- ZrSe2 (space group No. 164), under uniaxial strain of -2% in the [1-100] direction: MACE-MPA-0+D3(BJ) (machine-learned potential) atomic volume 24.2 Å^3/atom
- ordered Mg0.125Zn0.875O (space group No. 8): rigid-ion Morse (force field) atomic volume 11.7 Å^3/atom
- AlSb (space group F-43m): PBE atomic volume 30.1 Å^3/atom [observed: volume = 28.86 Å³/atom (diffraction)]
- Au4NF (space group No. 215), under an applied pressure of 5 GPa: r2SCAN atomic volume 17.8 Å^3/atom
- hcp Tl, (0001) biaxial strain, ε = +1%: PW91 (remark: doubtful: the k-mesh, or the interpolation on it, may be too coarse) atomic volume 31.3 Å^3/atom [observed: unstrained Tl (P63/mmc): volume = 28.04 Å³/atom (5 K, diffraction)]
- LiInSe2 (space group No. 156): PBEsol atomic volume 25.7 Å^3/atom
- ZrTaGe2 (space group No. 47): PET-OMAD-S (machine-learned potential) atomic volume 17.5 Å^3/atom
- ordered Ge0.25Si0.75O2 (space group No. 143): SevenNet-l3i5 (machine-learned potential) atomic volume 16.7 Å^3/atom
- hafnon (HfSiO4): PET-MAD-S 1.6 (machine-learned potential) atomic volume 10.8 Å^3/atom [observed: volume = 10.73 Å³/atom (diffraction)]
- Co3Ni3Sn4S4 (space group Cm), -0.8% biaxial strain in the (001) plane: PBEsol atomic volume 15.2 Å^3/atom
- ordered Ga0.2Al0.8As (space group No. 82): PET-OMAD-S+D3(BJ) (machine-learned potential) atomic volume 22.2 Å^3/atom
- CdZn5O6 (space group No. 25), (001) biaxial strain, ε = +2.4%: PET-OMAD-S (machine-learned potential) atomic volume 12.5 Å^3/atom
- alpha-Ta, (110) biaxial strain, ε = +3%: PBEsol atomic volume 18.2 Å^3/atom [observed: unstrained Ta (Im-3m): volume = 18.06 Å³/atom (diffraction)]
- TiFeH2 (space group No. 65): PBE (remark: doubtful) atomic volume 7.5 Å^3/atom [observed: TiFeH2 (P2/m): volume = 7.78 Å³/atom (diffraction)]
- Lu2AuAlSe5 (space group No. 156), under an applied pressure of 1 GPa: rev-vdW-DF2 atomic volume 23.2 Å^3/atom
- SnGe5 (space group P3m1), at 1.5 GPa: PBE atomic volume 25.3 Å^3/atom